Calculated properties

## EuIrGa2 [Cmcm]
DFT (r2SCAN) results
largest atom-resolved magnetic moment: 6.71 μ_B
saturation magnetisation μ_0M_s: 1.01 T
magnitude of the spin polarisation P at the Fermi energy: 46 %
magnetic energy difference ΔE = E_other − EFM (lowest-energy other order): 9 meV per magnetic atom

## NaTlI4 [F222, no. 22]
DFT (PBE) results
atomic volume: 97.4 Å³ per atom

## RbAu [Pnma, no. 62]
hybrid DFT (HSE06) results
theoretical minimum vertical gap between the valence and conduction bands: 0.82 eV
theoretical Eg (with SOC): 0.83 eV

## CsSrF3 [P4/mbm, no. 127]
hybrid DFT (HSE06) results
theoretical minimum vertical gap between the valence and conduction bands: 8.48 eV

## MnAlO2(OH)2 [Pm, no. 6]
DFT (r2SCAN) results
atomic volume: 8.5 Å³ per atom

## ordered Cs0.5Na0.5Te [I4/mcm, no. 140]
hybrid DFT (HSE06) results
theoretical minimum vertical gap between the valence and conduction bands: 1.84 eV

## Ca2AsN3 [C2/m, no. 12]
r2SCAN+rVV10 results
ΔEf: -0.48 eV/atom

## Ag3Co(CN)6 [C2/m]
hybrid DFT (HSE06) results
theoretical VBM–CBM gap: 4.73 eV

## SrFe2AsN [Cmcm, no. 63]
DFT (r2SCAN) results
magnetic moment: 0.00 μB per atom

## GdCo4B4 [P42/n]
DFT (r2SCAN) results
magnetic moment: 0.00 μB per atom

## NaCrF3 perovskite [P-1]
r2SCAN+U results
remark: the magnetic order is undecided
largest atom-resolved magnetic moment: 3.11 μ_B
saturation magnetisation μ_0M_s: 0.73 T
magnetic energy difference ΔE = E_other − EFM (lowest-energy other order): 0.0 meV per magnetic atom

## Ca5Sb3 [I4/mcm, no. 140]
DFT (PBE) results
magnetic moment: 0.12 μB per atom

## CsYCd3Te5 [R3m, no. 160]
DFT (r2SCAN) results
ρ_calc: 5.33 g/cm³
cohesion energy: 2.93 eV/atom

## Ca2MnTe3 [P-3m1, no. 164]
DFT (r2SCAN) results
largest atom-resolved magnetic moment: 4.55 μ_B
saturation magnetisation μ_0M_s: 0.00 T
magnetic energy difference ΔE = E_other − EFM (lowest-energy other order): -2 meV per magnetic atom

## La7Pt3 [P63mc, no. 186]
DFT (PBE) results
atomic volume: 30.9 Å³ per atom

## Bi2Ge7Te10 [R3m, no. 160]
r2SCAN+rVV10 results
ΔEf: -0.08 eV/atom

## Sr3PtCd5 [C2, no. 5]
DFT (r2SCAN) results
atomic volume: 27.4 Å³ per atom

## orthorhombic GdAlO3
hybrid DFT (HSE06) results
largest atom-resolved magnetic moment: 6.87 μ_B
saturation magnetisation μ_0M_s: 0.00 T
magnetic energy difference ΔE = E_other − EFM (lowest-energy other order): -1 meV per magnetic atom
experiment: ordered moment = 6.1 μB (for Gd, below 0.83 of the Néel temperature, neutron diffraction)

## KZnAs [P4/nmm]
DFT (PBE) results
atomic volume: 25.1 Å³ per atom
experiment: KZnAs (P63/mmc): volume = 26.43 Å³/atom (diffraction)

## β-NaFeO2-type CdGeN2
DFT (r2SCAN) results
atomic volume: 13.2 Å³ per atom

## Pt3S2Cl2 [Immm]
r2SCAN+D4 results
magnetic moment: 0.00 μB per atom

## TlMgVO4 [P31c]
DFT (r2SCAN) results
ΔEf: -2.37 eV/atom

## NaAg3SeS [P-6m2, no. 187]
DFT (r2SCAN) results
theoretical VBM–CBM gap: 0.69 eV

## LiDySb2 [P4/nmm, no. 129]
DFT (r2SCAN) results
energy liberated on incorporation of O2: 9.53 eV per molecule
O2 uptake by weight in the first reaction step: 2.6 %